First-principles data

crystal & space group & system & lab value & method & remark & calculated E$_{g}$^dir [eV] \\
\hline
InGaO3 & C2/m & - & band gap 3.3 eV (β-Ga2O3 type, approximate) & HSE06@PBE & - & 3.030 \\
ordered W$_{0.5}$Mo$_{0.5}$O$_{3}$ & P4/nmm, no. 129 & under biaxial strain of +0.5% in the (110) plane & - & HSE06@PBE & - & 1.493 \\
BiInGa$_{2}$O$_{6}$ & R3, no. 146 & +2.4% [1$\bar{1}$00]/[0001] shear strain & - & PBE+D3 & - & 2.501 \\
B3 ZnO & - & - & band gap 3.27 eV (zinc blende) & DFT (PBEsol) & - & 0.579 \\
AlB$_{5}$N$_{3}$P$_{3}$ & Cm, no. 8 & under biaxial strain of -2.4% in the (001) plane & - & DFT-LDA & - & 0.634 \\
ordered Mo$_{0.5}$W$_{0.5}$S$_{0.5}$Se$_{1.5}$ & P3m1, no. 156 & uniaxial strain ε = -3% along [0001] & - & B3LYP & - & 1.804 \\
Al$_{2}$GaP$_{2}$As & P3m1, no. 156 & - & - & DFT (PBEsol) & - & 1.623 \\
GaAl5N6 & P31m & +2% biaxial strain in the (11-20) plane & - & PBEsol+D3 & - & 3.413 \\
NaLaZr$_{2}$O$_{6}$ & P4/mmm, no. 123 & - & - & HSE06 hybrid DFT & - & 4.889 \\
ZnSO$_{4}$ & I$\bar{4}$, no. 82 & - & - & GLLB-SC & - & 8.347 \\
TiMoS$_{4}$ & P$\bar{6}$m2, no. 187 & - & - & GFN1-xTB (tight binding) & doubtful: it relaxed to a cell whose proportions differ from the given one's by over 8% & 0.421 \\
ordered Ge$_{0.25}$Si$_{0.75}$O$_{2}$ & Immm, no. 71 & uniaxial strain ε = -3% along [010] & - & r2SCAN+D3(BJ) & - & 4.755 \\
tetragonal Sr$_{2}$MgMoO$_{6}$ & - & uniaxial strain ε = +2.4% along [100] & unstrained Sr2MgMoO6 (I4/m): band gap 2.7 eV (powder, diffuse reflectance) & DFT (PBEsol) & - & 2.228 \\
ordered LiBr$_{0.75}$Cl$_{0.25}$ & Pm$\bar{3}$m, no. 221 & - & - & HSE06 hybrid DFT & - & 6.445 \\
gamma-CuI & - & (111) biaxial strain, ε$_{∥}$ = -2.25%, ε$_{⊥}$ = 0 & unstrained CuI (γ, zincblende, F-43m): band gap 3.12 eV (direct) & r2SCAN meta-GGA & - & 1.737 \\
BaSc2ZrO6 & P4/mmm & - & - & DFT (PBE) & - & 1.369 \\
Sb$_{2}$SeTe$_{2}$ & C2/m, no. 12 & under biaxial strain of +0.5% in the (001) plane & unstrained Sb2SeTe2 (alloy, R-3m): band gap 0.38 eV (4.2 K, infrared transmission) & HSE03 & - & 0.216 \\
HfSiO$_{4}$ & P$\bar{4}$m2, no. 115 & - & - & GW (G0W0 from PBE) & - & 3.677 \\
rhombohedral BaTiO$_{3}$ & - & - & BaTiO3 (tetragonal, P4mm): smallest direct gap 3.05 eV (single crystal, 298 K, from k^2 extrapolation, optical absorption edge) & GW (G0W0 from PBE) & - & 4.655 \\
ScNbO$_{4}$ & Pmn2$_{1}$, no. 31 & - & ScNbO4 (monoclinic wolframite-type, P2/c): band gap 4.8 eV (powder, UV-vis diffuse reflectance) & DFT (PBEsol) & - & 2.675 \\
In$_{2}$YAlN$_{4}$ & P3m1, no. 156 & - & - & HSE06@PBE & - & 1.596 \\
zircon-type ZrSiO$_{4}$ & - & under biaxial strain of -1.5% in the (001) plane & - & DFT (PBEsol) & - & 5.192 \\
Al$_{3}$BN$_{4}$ & P$\bar{4}$3m, no. 215 & - & - & GW (G0W0 from PBEsol) & - & 4.670 \\
Ga$_{2}$AlAs$_{3}$ & Imm2, no. 44 & under biaxial strain of +3% in the (001) plane & - & HSE06@PBE & - & 1.141 \\
ordered Hf$_{0.25}$Ti$_{0.75}$O$_{2}$ & Cm, no. 8 & - & - & DFT-LDA & - & 2.950 \\
TiSiC2 & P3m1 & - & - & PBE0 & - & 2.337 \\
LiLu$_{4}$AlSe$_{8}$ & F$\bar{4}$3m, no. 216 & under biaxial strain of +2.4% in the (110) plane & - & HSE06@PBE & - & 1.324 \\
rocksalt MgTe & - & (001) biaxial strain, ε$_{∥}$ = +1.5%, ε$_{⊥}$ = 0 & unstrained MgTe (F-43m): band gap 3.6 eV & HSE06@PBE & - & 2.926 \\
HfGe2SiO8 & Pm & +0.8% biaxial strain in the (001) plane & - & DFT (PBEsol) & - & 1.776 \\
Cu2O & Pn-3m & +1.5% uniaxial strain along [111] & unstrained Cu2O (cuprite, Pn-3m): band gap 2.1 eV & GW (G0W0 from LDA) & - & 1.347 \\
β-quartz GeO$_{2}$ & P6$_{2}$22, no. 180 & under an applied pressure of 4 GPa & GeO2 (rutile, P42/mnm) at ambient pressure: band gap 4.68 eV (10 K, optical absorption) & PBE0@PBE & - & 6.274 \\
willemite-II Si$_{3}$N$_{4}$ & - & under an applied pressure of 5 GPa & Si3N4 (cubic spinel, Fd-3m) at ambient pressure: band gap 4.8 eV (powder, soft X-ray absorption and emission spectroscopy) & HSE06@PBE & - & 5.752 \\